Calculated properties

tetragonal Zn2SnSiN4 in I-4, #82
functional: r2SCANh
theoretical largest energy gap near the Fermi level: 2.638 eV
theoretical HOMO-LUMO gap: 2.638 eV

orthorhombic CdZnSSe in Pmm2, #25, neutral S vacancy (site 1 of 3), 24-atom supercell
functional: HSE06
theoretical largest energy gap near the Fermi level: 1.910 eV
theoretical HOMO-LUMO gap: 1.910 eV
measured: Cd0.5Zn0.5S0.5Se0.5 (wurtzite, P63mc): band gap 2.45 eV (film, 300 K, optical transmission)

trigonal barium titanium tin oxide Ba3Ti2SnO9 in P-3m1, #164
functional: DD-r2SCANH
theoretical largest energy gap near the Fermi level: 4.403 eV
theoretical HOMO-LUMO gap: 4.403 eV

InAl7N8 in Cm, neutral N interstitial, 32-atom cell
functional: r2SCAN+D3(BJ)-ATM
theoretical largest energy gap near the Fermi level: 1.218 eV
theoretical HOMO-LUMO gap: 0.967 eV